First-principles data

crystal & space group & system & functional & result & measured \\
\hline
scheelite VScO4 & - & +1% biaxial strain in the (110) plane & PET-OMAD-S (machine-learned potential) & volume 10.3 Å³/atom & unstrained VScO4 (I41/amd): volume = 11.79 Å³/atom (296 K, diffraction) \\
Zr2RuRh & Fm-3m & - & LDA & lowest optical phonon at the zone centre (negative if imaginary) 141.1 cm⁻¹ & - \\
Zn2NaCsSb2 & P-3m1 & - & HSE06 & computed band gap 1.25 eV & - \\
WTaSi2C4 & P3m1 & - & rVV10 & density of states within about 0.2 eV of the Fermi level 0.398 states/eV per atom & - \\
InPtRhMn & F-43m & - & HSE06 & lowest optical phonon at the zone centre (negative if imaginary) 133.1 cm⁻¹ & - \\
Pb2SnIr3 & R32 & - & WC & density of states within about 0.4 eV of the Fermi level 0.527 states/eV per atom & - \\
AlCd2NaS4 & I-42m & - & r²SCAN & density 3.485 g/cm³; mean distance to the nearest neighbour 2.387 Å; lattice constant a 6.075 Å; lattice constant c 10.41 Å; mean distance from the Na site to its 4 nearest neighbours 2.720 Å & - \\
PtAgMo & I4mm & on the lattice of MoRhPt & r²SCAN & resistivity times mean free path, ρλ (along c) 14.47 10⁻¹⁶ Ω m² & - \\